First-principles data

crystal & space group & functional & remark & atomic volume [Å³ per atom] & experiment \\
\hline
AgCu$_2$Al$_4$ & I4mm & EAM (force field) & - & 15.5 & - \\
ZrMnIrGe & F$\bar{4}$3m & SevenNet-l3i5 (machine-learned potential) & - & 15.0 & - \\
Mn3Cr3Fe5Si5 & R3m & MACE-MPA-0 (machine-learned potential) & - & 11.2 & - \\
ordered Mg$_{0.5}$Cd$_{0.25}$Zn$_{0.25}$O & Cm & hybrid DFT (HSE06) & - & 12.9 & - \\
LaAuAs & P3m1 & DFT (PBEsol) & - & 23.1 & - \\
Sn$_2$ReWS$_6$Se$_2$ & Cm & rev-vdW-DF2 & - & 21.3 & - \\
LaCu2GaSn & P4/nmm & DFT (r2SCAN) & - & 19.8 & - \\
NiPd$_5$Sn$_8$ & P1 & MACE-MPA-0 (machine-learned potential) & - & 20.8 & - \\
Ca$_2$AlCrF$_{10}$ & P$\bar{1}$ & DFT (PBEsol) & - & 13.5 & - \\
Cs$_3$Ag$_2$Cl$_3$I$_2$ & I4/mmm & DFT (PBEsol) & - & 39.4 & - \\
FeCu4Pd4 & I4/mmm & DFT (r2SCAN) & - & 13.2 & - \\
AgAu$_5$ & P$\bar{1}$ & hybrid DFT (HSE06) & - & 17.6 & - \\
Ba$_5$Ca & P$\bar{6}$2m & hybrid DFT (HSE06) & - & 63.4 & - \\
ordered GaTe$_{0.25}$Se$_{0.5}$S$_{0.25}$ & Pm & PET-OMAD-S+D3(BJ) (machine-learned potential) & - & 23.7 & - \\
Mo$_3$MnAl$_2$C$_2$ & Cm & DFT (PBEsol) & - & 12.5 & - \\
Ti$_2$Mo$_3$ & R$\bar{3}$m & EAM (force field) & - & 16.3 & - \\
SrY$_2$F$_8$ & C2 & hybrid DFT (HSE06) & - & 13.1 & - \\
Sc$_3$In$_2$Te$_6$ & C2/m & DFT (r2SCAN) & - & 31.5 & - \\
BaCrS$_2$ & P4/nmm & SevenNet-0 (machine-learned potential) & - & 24.6 & - \\
ScTiN & Pnma & PET-OMAD-S (machine-learned potential) & - & 13.8 & - \\
filled beta-Mn-type Mo$_3$Pd$_2$N & - & DFT (r2SCAN) & - & 13.2 & volume = 13.20 Å³/atom (diffraction) \\
As$_2$S$_3$ & C2 & rev-vdW-DF2 & doubtful & 24.0 & As2S3 (P21/c): volume = 23.14 Å³/atom (diffraction) \\
Ga$_7$BIn$_4$P$_8$As$_4$ & Fmm2 & PET-OMat-S (machine-learned potential) & - & 22.6 & - \\
Pb$_2$CdSeTe$_2$ & C2/m & hybrid DFT (HSE06) & - & 31.1 & - \\
InAsS2Se2 & C2 & DFT (r2SCAN) & - & 28.2 & - \\
Al$_3$Ga$_2$NP$_4$ & Imm2 & GFN1-xTB (tight binding) & - & 19.8 & - \\
CoNi$_2$Zn & I4/mmm & r2SCAN+rVV10 & - & 11.1 & - \\
Ru$_5$PtAg$_4$Cu$_4$ & P$\bar{1}$ & DFT (r2SCAN) & - & 14.3 & - \\
Cs$_2$K$_2$ZnBi$_2$ & R$\bar{3}$m & hybrid DFT (HSE06) & - & 50.7 & - \\
Sc$_6$N$_5$ & C2/m & DFT (r2SCAN) & - & 12.6 & - \\
Sr$_2$Cu$_3$S$_4$O & Imm2 & DFT (r2SCAN) & - & 18.6 & - \\
LaZnGa$_3$ & P2$_1$/m & DFT (r2SCAN) & - & 19.8 & - \\